Q: What does PBEsol give for K2CuCoH6 (P-3m1)?
A: The K0 is 30 GPa.

Task: estimate the r2SCAN result for BaMgS2 (#59).
Answer: K0 53 GPa

Q: What does PET-OMat-S (machine-learned potential) give for WMo2Ru2 (I4mm)?
A: The K0 is 237 GPa.

Q: What does PBEsol give for CeIn2 (#65)?
A: The K0 is 62 GPa.

Task: estimate the HSE06 result for CaInZnSi2 (#119).
Answer: K0 62 GPa

Q: What does HSE06 give for AgAl2Te4 (#111)?
A: The K0 is 29 GPa.

Task: estimate the CHGNet 0.3.0 (machine-learned potential) result for Cs2TeI6 (Fm-3m).
Answer: K0 11 GPa

Q: What does PET-OMat-S (machine-learned potential) give for TiMo2 (P63/mmc)?
A: The K0 is 190 GPa.

Q: What does PBEsol give for YbAg2P2 (P-3m1)?
A: The K0 is 89 GPa.

Q: What does EAM (force field) give for Ta3W2Mo3 (#44)?
A: The K0 is 246 GPa.

Task: estimate the MACE-MPA-0 (machine-learned potential) result for ZnTa2O6 (P42/mnm).
Answer: K0 182 GPa

Task: estimate the vdW-DF3-opt1 result for Cs2AgAuS2 (#187).
Answer: K0 40 GPa

Task: estimate the PBEsol result for BeHgSiSe4 (#82) (keeping the BeHgGeSe4 lattice).
Answer: K0 40 GPa

Task: estimate the SevenNet-0 (machine-learned potential) result for Ti3GeO (#221).
Answer: K0 147 GPa

Q: What does PET-MAD-S 1.6 (machine-learned potential) give for Ta6VRu (#139)?
A: The K0 is 163 GPa.

Measurements on Fe2Ni (alloy, Fm-3m) find a bulk modulus of 101.6 GPa (298 K, adiabatic).
Task: estimate the r2SCAN result for Fe2Ni (#71) (remark: doubtful: it relaxed to a cell whose proportions differ from the given one's by over 8%).
Answer: K0 186 GPa

Task: estimate the SevenNet-l3i5 (machine-learned potential) result for Ba3ScAlO6 (#65).
Answer: K0 96 GPa

Task: estimate the PBEsol result for Hf2TiO (#9).
Answer: K0 158 GPa

Q: What does MACE-MPA-0 (machine-learned potential) give for TiFeCo4 (F-43m)?
A: The K0 is 209 GPa.

Q: What does r2SCAN give for Fe3As (Pm-3m)?
A: The K0 is 158 GPa.

Q: What does PET-MAD-S 1.6 (machine-learned potential) give for InSbS2 (#12)?
A: The K0 is 35 GPa.

Task: estimate the PET-OMat-S (machine-learned potential) result for La2NiFeSi4 (#38).
Answer: K0 94 GPa

Q: What does HISS give for Cs4IrS4 (#12) (remark: not the ground state)?
A: The K0 is 17 GPa.

Experiment gives Al (Fm-3m) a bulk modulus of 75 GPa (293 K).
Task: estimate the EAM (force field) result for Al (#223).
Answer: K0 108 GPa

Q: What does r2SCAN give for W4Mo3 (R-3m)?
A: The K0 is 300 GPa.

Task: estimate the MACE-MPA-0 (machine-learned potential) result for Pt5Zn3 (#166).
Answer: K0 198 GPa

Task: estimate the PBEsol result for Ni8Ga (#139).
Answer: K0 221 GPa

Q: What does r2SCAN give for Mg2CuAlTe4 (#121)?
A: The K0 is 45 GPa.

Q: What does HSE06 give for ordered MnSe0.2Te0.8 (#119) (remark: not the ground state)?
A: The K0 is 43 GPa.

In the lab, Mg2GeO4 (phase not stated) shows a bulk modulus of 179 GPa.
Task: estimate the MACE-MPA-0 (machine-learned potential) result for Mg2GeO4 (#74).
Answer: K0 145 GPa

Q: What does PBEsol give for ScPd5Al4 (#123)?
A: The K0 is 157 GPa.

Q: What does PET-OMAD-S (machine-learned potential) give for Li2CaAg2P2 (#166)?
A: The K0 is 60 GPa.